C49 zirconium disilicide was studied in SCAN, where its unit-cell parameter a equals 3.690 Å, its b-axis length equals 14.841 Å and its unit-cell edge length c equals 3.658 Å. When it is measured, a = 3.706, b = 14.735, c = 3.672 Å (diffraction, on the paper's own axes). rock-salt magnesium monosulfide was studied in RPBE, where its highest vibrational frequency at Γ including longitudinal-transverse optical splitting equals 382 cm-1 and its zone-center LO phonon frequency equals 382 cm-1. In the lab, it shows a zone-centre LO phonon of 430 cm⁻¹ (NaCl type). Within r2SCAN0, iodine(I) chloride (ICl) [P2₁/c] is found to have a unit-cell parameter a of 12.752 Å, a b-axis length of 4.410 Å, a unit-cell edge length c of 11.765 Å and a lattice angle β of 114.87 °. lithium metagermanate (Li₂GeO₃) [Cmc2₁] was studied in DFT (r2SCAN), where its elastic stiffness c33 equals 140 GPa, its elastic stiffness c44 equals 56.0 GPa and its elastic stiffness c66 equals 37.9 GPa.